CaSnTeO6 in P312 by r²SCAN -> formation enthalpy -2.00 eV per atom
Pt2Ni3CuAl6 in Amm2 by PET-OMat-S (machine-learned potential) -> bulk elastic modulus 156 GPa
C5H10N2Te2 in C2/c by r2SCAN+D3(BJ) -> formation enthalpy 0.02 eV per atom
Cu2SnS3 in Immm by SevenNet-l3i5 (machine-learned potential) -> formation enthalpy -0.18 eV per atom [measured: Cu2SnS3 (Cc): formation enthalpy = -264 kJ/mol (from its formation enthalpy from sulphides)]
Na8Ba2Bi3Sb in Pm by PBEsol -> ρ_calc 4.499 g/cm³, mean nearest-neighbour distance 3.220 angstrom, unit-cell parameter a 9.385 angstrom, lattice parameter b 5.287 angstrom, lattice constant c 9.514 angstrom, lattice angle β of the conventional cell 109.3 °
In4Ga2P3As3 in P3m1 by GAM -> elastic constant C44 29.39 GPa, Poisson's ratio (Hill) 0.236, Vickers hardness (empirical model) 4.913 GPa, longitudinal sound speed in the polycrystalline material 4.445 km s⁻¹, vt (polycrystal) 2.614 km s⁻¹, elastic-constant Debye temperature TD 288.8 K
MnFeNi4Ga2 in P4/mmm, +3% uniaxial deformation along [001], cell otherwise fixed by HISS (remark: doubtful: it relaxed to a cell whose proportions differ from the given one's by over 8%) -> calculated bandgap energy 0.00 eV
SrCuNiP2 in F222, F222 ordering by r²SCAN -> electronic DOS in a window of about ±0.4 eV centered on the Fermi energy 0.325 states/eV per atom, energy relative to the ordered I-4m2 structure -4.961 meV atom⁻¹
WSi in P213 by HSE06 -> electronic DOS in a window of about ±0.2 eV centered on the Fermi energy 0.396 states/eV per atom
Ar in R-3m, at 2 GPa by DD-RSH-CAM -> calculated bandgap energy 14.54 eV [measured: Ar (solid) at ambient pressure: band gap = 14.2 eV (direct)]
BaAgCuSe2 in Cmme by HSE06 -> volume per atom 24.7 A^3/atom
C8H10N2O6 in P1, [100] axis strained uniaxially by +1.2% by r2SCAN+D3(BJ) -> effective mass of electrons 4.95 m_0
CaVIrGe2 in I-4m2 by SevenNet-l3i5 (machine-learned potential) -> formation enthalpy -0.50 eV per atom
Ga5N4Sb in R3m, -0.5% biaxial strain parallel to (0001) by MS-B86bl -> electronic DOS in a window of about ±0.2 eV centered on the Fermi energy 0.133 states/eV per atom
NbRuMo6 in P4/mmm by MS-B86bl -> reflectivity at 589 nm 64.39 %, n at 589 nm 3.979, extinction coefficient k at 589 nm 4.461, n at 193 nm 0.913, extinction coefficient k at 193 nm 3.255
Sc4Pd3Au in Pm by MACE-MPA-0 (machine-learned potential) (remark: without LO-TO splitting) -> top zone-centre optical mode 216 1/cm
Hg4SSe2Te in P4mm by mTASK -> electronic DOS in a window of about ±0.2 eV centered on the Fermi energy 0.466 states/eV per atom
CoAg6Al in P4/mmm by PBEsol -> ρ_calc 9.723 g/cm³, mean nearest-neighbour distance 2.788 angstrom, unit-cell parameter a 3.985 angstrom, lattice constant c 7.887 angstrom, ⟨d⟩ from the Ag site to its 12 NNs 2.808 angstrom
MoMnBr5 in C2/c by HSE06 -> calculated bandgap energy 2.31 eV
WAlS4 in Cmmm by PBEsol -> formation enthalpy -0.60 eV per atom
hexagonal Laves phase Mn2Co3Ge, -1.5% biaxial strain parallel to (11-20) by PET-OMat-S (machine-learned potential) -> E_strain 3.482 meV atom⁻¹, mean biaxial stress (tension positive) -3.095 GPa
RbIrF6 in R-3m by r²SCAN -> formation enthalpy -2.11 eV per atom
Ag2GeTe3 in Cmc21, -3% biaxial strain parallel to (100) by PBEsol -> volume per atom 29.4 A^3/atom
NiAu7 in I4/mmm by EAM (force field) (remark: doubtful) -> Poisson's ratio (Hill) 0.407, longitudinal sound speed in the polycrystalline material 3.419 km s⁻¹, vt (polycrystal) 1.351 km s⁻¹, elastic-constant Debye temperature TD 179.7 K
CoAu7Si2 in I4/mmm by LDA (remark: doubtful: it includes the strain energy of another functional's geometry) -> formation enthalpy 0.12 eV per atom
Sc5Pt4Sn in P4/mmm, +1.6% uniaxial strain along [100] by LDA (VWN) -> electronic DOS in a window of about ±0.2 eV centered on the Fermi energy 0.675 states/eV per atom
PtS in P63mc by HSE06 -> electronic DOS in a window of about ±0.2 eV centered on the Fermi energy 0.622 states/eV per atom, average Fermi velocity 5.711 10⁵ m/s
CuAl2O4 in Fd-3m by HSE06 (remark: doubtful: the run may have ended in a false, metastable or unconverged electronic or spin state) -> calculated bandgap energy 0.00 eV
Li2ReBr6 in P-31m by r²SCAN (remark: not the ground state) -> magnetic moment per atom 0.33 Bohr magnetons per atom
hcp Ni by r2SCAN+rVV10 (remark: doubtful) -> magnetic moment per atom 0.73 Bohr magnetons per atom [measured: Ni (fcc, Fm-3m): saturation moment per atom = 0.6 μB]
Pd2In3 in P-3m1, -2% biaxial strain in the (10-10) plane by r²SCAN -> electronic DOS in a window of about ±0.2 eV centered on the Fermi energy 0.269 states/eV per atom, mean biaxial stress (tension positive) -3.808 GPa
Mg4SnSiO8 in P3m1 by SevenNet-l3i5+D3(BJ) (machine-learned potential) -> elastic constant C44 42.09 GPa, Poisson's ratio (Hill) 0.316, longitudinal sound speed in the polycrystalline material 6.607 km s⁻¹, vt (polycrystal) 3.424 km s⁻¹, elastic-constant Debye temperature TD 508.2 K